DFT results

With PBEsol, we obtain for Co (cobalt) (No. 166) a N(E) within ~0.4 eV of E$_{F}$ of 1.091 states/eV per atom, a near-E$_{F}$ spin polarization of -67.32 % and a maximum site-projected spin moment of 1.805 μB. In the lab, Co (P63/mmc) shows an ordered moment of 1.71 μB (powder, for Co).

Calculations on lead on the gallium site in Ti$_{2}$ZnGa (No. 123) (sublattice concentration 1/8) with r2SCAN+SOC yield a N(E) within ~0.4 eV of E$_{F}$ of 0.801 states/eV per atom.

With r2SCAN+SOC, we obtain for Pd$_{2}$In$_{3}$ (No. 164) (remark: doubtful) a N(E) within ~0.4 eV of E$_{F}$ of 0.303 states/eV per atom.

With PBEsol, we obtain for indium on the iron site in edgarite (Nb$_{3}$FeS$_{6}$) (sublattice concentration 1/4) a N(E) within ~0.4 eV of E$_{F}$ of 0.355 states/eV per atom, a near-E$_{F}$ spin polarization of 3.04 %, a total spin moment m$_{s}$ of the cell of 1.296 μB and a maximum site-projected spin moment of 0.591 μB.